Crystal	Space group	System	Theory	Remark	Average volume per atom [Å^3/atom]	experimental value
InGaNAs	No. 156	-	MACE-MPA-0 (machine-learned potential)	-	19.5	-
rock salt KI	-	-	DFT (PBEsol)	-	43.1	volume 44.09 Å³/atom (diffraction)
GeSi2N4	No. 6	-3% [001] uniaxial strain	DFT (PBE)	-	11.1	-
ordered In0.5Ga0.25Al0.25N	No. 6	+2% [001] uniaxial strain	r2SCAN+D3(BJ)	-	13.2	-
WMo3S8	P-6m2	-1% biaxial strain in the (0001) plane	GFN1-xTB (tight binding)	doubtful: it relaxed to a cell whose proportions differ from the given one's by over 8%	17.3	-
Ge2HfSnO6	P4/mmm	-	SevenNet-l3i5 (machine-learned potential)	-	13.4	-
CuCo2Ni	P3m1	-	DFT (PBEsol)	-	10.6	-
HfOsSi	P-62m	-	DFT (PBEsol)	-	15.4	-
Ge3Si5	P3m1	-3% biaxial strain in the (0001) plane	DFT (PBE)	-	20.6	-
ZrTi3Si3Ge	Pm	+1.6% biaxial strain in the (001) plane	DFT (PBEsol)	-	15.8	-
MnRuAs	No. 189	-3% isotropic strain within the (0001) plane	MACE-MPA-0 (machine-learned potential)	-	14.5	unstrained MnRuAs (P-62m): volume 14.76 Å³/atom (diffraction)
Sn2InN	P63/mmc	-	DFT-LDA	-	20.0	-